First-principles data

compound  symmetry  system  theory  remark  result  experiment
CaSiN2  I-42d  Sb on the Si site, 1 in 16  DD-r2SCANH  -  calculated width of the largest electronic gap close to EF 3.186 eV; calculated occupied-unoccupied gap 1.800 eV; total magnetic moment per cell 1 Bohr magnetons; largest atomic spin magnetic moment 0.137 Bohr magnetons  undoped CaSiN2 (orthorhombic, Pbca): optical gap 4.16 eV (approximate value, diffuse reflection spectrum)
WTaGe  P31m  vanadium on the Ta site, 1 in 9  r²SCAN  -  a 7.043 Å; length of lattice vector c 3.313 Å; average distance from the impurity site to the 13 nearest atoms 2.899 Å; change in average atomic volume -0.737 %  -
HfTi6SiC4  P-6m2  neutral Ti vacancy (site 3 of 3), 48-atom cell  GGA-PBEsol  -  density of states within about 0.4 eV of the Fermi energy 0.454 states/eV per atom  -
In8As2PSb5  Cm  -  HSEsol  doubtful: it includes the strain energy of another functional's geometry  energy of mixing ΔE_mix (reference states: In8P3Sb5 and In8As3Sb5, both in space group Cm) 0.421 meV per atom  -
CoIrSrB2(100) slab  I-4m2  5.6 Å film  r²SCAN  -  workfunction 4.0 eV  -
Hf4C3O  Cmmm  neutral native C interstitial, 32-atom cell  optB88-vdW  -  density of states within about 0.4 eV of the Fermi energy 0.216 states/eV per atom  -
Nb2CSSe  -  neutral S-site vacancy in a sheet, 35-atom cell  r²SCAN  doubtful  workfunction 5.2 eV  -
Sn2PbTe3  Immm  -  rev-vdW-DF2  doubtful: it includes the strain energy of another functional's geometry  formation energy -0.3 eV/atom  -
MnMg5S6  C2/m  -  HSE  -  a 6.367 Å; b lattice parameter 11.03 Å; length of lattice vector c 6.367 Å; conventional-cell β 109.5 °  -
Al  P4132  (001) surface, 6.9 Å film  mBEEF  -  calculated energy band gap 0.0 eV  bulk Al (Fm-3m): band gap 0 eV (a metal, no gap)
Bi3AsSe3  P21/m  -  optB86b-vdW  doubtful: it includes the strain energy of another functional's geometry  formation energy -0.2 eV/atom  -
V2FeO4  Fd-3m  Al on the Fe site, 1 in 4  v2-sregTM  -  density of states within about 0.4 eV of the Fermi energy 0.606 states/eV per atom; spin polarisation of the electronic states near the Fermi level 96.66 %; total magnetic moment per cell 5 Bohr magnetons; largest atomic spin magnetic moment 3.395 Bohr magnetons  -
LaSr2F8(001) slab  Immm  12.1 Å film  HSE  -  density of states within about 0.2 eV of the Fermi energy 0.309 states/eV per atom  -
MoTi4C4N  R-3m  W on the Mo site, 1 in 4  r2SCAN+SOC  doubtful: it includes the strain energy of another functional's geometry  substitution energy E_sub 0.1 eV  -
Sn2PbInTi8  Imm2  -  r²SCAN  -  formation energy -0.3 eV/atom  -
AlGa5N5As  Cm  C on the N site (site 3 of 5), 1 in 15  r2SCAN+D4  doubtful  substitution energy E_sub 1.6 eV  -
YSc4Pd5  P4/mmm  (101) surface, 6.5 Å film  HSE  -  calculated energy band gap 0.0 eV  -
Pd3Ti2  Cmcm  -  GGA-PBEsol  -  mean atomic volume 15 Å³/atom  volume 15.33 Å³/atom (diffraction)
SnZrHf  P31m  Nb on the Hf site, 1 in 9  HSE  -  substitution energy E_sub 0.4 eV  -
MgHg2Zn2Te5  Imm2  (100) surface, 4.4 Å film  HSE  -  EA 3.3 eV  -
EuRbS2O8  C2/c  N on the O site (site 2 of 4), 1 in 32  HISS  -  calculated occupied-unoccupied gap 2.330 eV; total magnetic moment per cell 25 Bohr magnetons; largest atomic spin magnetic moment 5.966 Bohr magnetons  -
MgAu6  P4/mmm  In substituting for Au (8-fold site), 1 in 24  GGA-PBEsol  -  substitution energy E_sub -0.8 eV  -
2H-TaS2  P63/mmc  O substituting for S, 1 in 16  MACE-MPA-0 (machine-learned potential)  doubtful: it includes the strain energy of another functional's geometry  substitution energy E_sub -1.8 eV  -
GaCo3Sc2(10-10) slab  P63/mmc  4.3 Å film  r²SCAN  -  calculated energy band gap 0.0 eV  -
YSc3GeBiTe2  Pm  -  PET-MAD-S 1.6 (machine-learned potential)  -  Hill shear modulus 39.61 GPa; aggregate Young's modulus Y (VRH) 97.27 GPa; highest Γ-point phonon frequency of the simulation cell 235.6 1/cm; energy of mixing ΔE_mix (reference states: Sc4GeBiTe2 and Y4GeBiTe2, both in space group P2/m) 14.34 meV per atom; ν_VRH 0.228; longitudinal acoustic velocity (polycrystalline average) 4.310 km/s  -
Zr2HfSe3Te3  P3m1  neutral Zr-site vacancy (next to 3 Se and 3 Te), 36-atom cell, from the pure elements  r²SCAN  doubtful: it includes the strain energy of another functional's geometry  E_form 5.2 eV  -
W3B  Cmcm  -  DFT-LDA  -  density of states within about 0.4 eV of the Fermi energy 0.539 states/eV per atom  -
Mg3CaO12  C2  -  MACE-MPA-0+D3(BJ) (machine-learned potential)  -  formation energy -1.4 eV/atom  -
RbCN5O2  P1  Ba on the Rb site, 1 in 4  HSE  doubtful: it includes the strain energy of another functional's geometry  substitution energy E_sub -2.3 eV  -
Cd4MgSe5  I-4  -  DFT-LDA  -  electron effective mass m* 0.07 mₑ  -
CuPtSc(100) slab  I4mm  8.4 Å film  r²SCAN  -  workfunction 3.8 eV  -
PbPoMnO6  P312  neutral O-site vacancy, 27-atom cell  TM  -  total magnetic moment per cell 7 Bohr magnetons; largest atomic spin magnetic moment 2.623 Bohr magnetons  -